DFT results

formula, symmetry, system, theory, volume [Å³ per atom], lab value
InGa2BAs4, Cm, -, MS1, 21.8, -
Ag2CdSiS3Se, Cm, -, DFT-PBEsol, 22.3, -
Lu2PbI2, R-3m, -, rVV10, 34.5, -
SrNbSbO6, Cm, -, DFT-PBEsol, 14.8, -
LaZnGa2, P4/mmm, -, DFT-r2SCAN, 21.9, -
RbNaTeCl6, P312, -, PET-OMat-S (machine-learned potential), 35.1, -
SnSi2, I-4m2, at 6 GPa, GFN1-xTB (tight binding), 23.5, -
SrCa2Ga4, Immm, +2.4% biaxial strain in the (001) plane, r2SCAN+D4, 26.7, -
CaV2Ga4, I4/mmm, -, DFT-HSE06, 16.3, -
Hf2PbN, P63/mmc, -, SevenNet-0 (machine-learned potential), 17.5, -
ordered AlP0.5Sb0.5, R3m, at 1 GPa, SevenNet-l3i5 (machine-learned potential), 24.8, -
PbZn2SeTe2, P3m1, -, r2SCAN+rVV10, 24.8, -
KTlI2, R3m, +1.5% uniaxial strain along [11-20], DFT-PBEsol, 42.5, -
ZnGePAs, R3m, at 1 GPa, DFT-HSE06, 21.3, -
Sc2HfN, Immm, +2.4% biaxial strain in the (001) plane, DFT-r2SCAN, 18.8, -
Cu3Zn, Pmm2, -, DFT-PBEsol, 11.8, -
LiCu2BiS4, I-42m, -, SevenNet-0 (machine-learned potential), 21.4, -
CdMgPt2Al, I-4m2, -, DFT-HSE06, 18.1, -
Ba2CaB2SeS5, Cm, -, SevenNet-l3i5+D3(BJ) (machine-learned potential), 24.0, -
LiAlS2, P-3m1, -, DFT-r2SCAN, 15.8, -
Hf4PtPd, P4/mmm, -2.4% uniaxial strain along [001], DFT-PBEsol, 18.7, -
Pt5AuIn2, I4/mmm, -, DFT-r2SCAN, 16.5, -
ordered Si0.5Ge0.5, P-6m2, -, DFT-r2SCAN, 21.3, -
Ba2SiO4, I4/mmm, -, SevenNet-l3i5 (machine-learned potential), 14.5, Ba2SiO4 (Pnma): volume = 15.84 Å³/atom (diffraction)
SnSi3CGe3, Pm, -, DFT-HSE06, 20.1, -
Y3RuZn2, P4/mmm, -, r2SCAN+rVV10, 21.4, -
Y2HfP3, I4/mmm, -, DFT-r2SCAN, 20.9, -
PtCu, Pmmn, -, vdW-DF-cx, 13.5, -
LaSeO3H, P21/m, -, DFT-r2SCAN, 19.4, -
LiAg2Al3O6, C2/m, -, DFT-r2SCAN, 10.6, -
TaVNi6, Cmmm, -, PET-OMat-S (machine-learned potential), 11.8, -
BeZnS2, Pmc21, -, B1WC, 16.5, -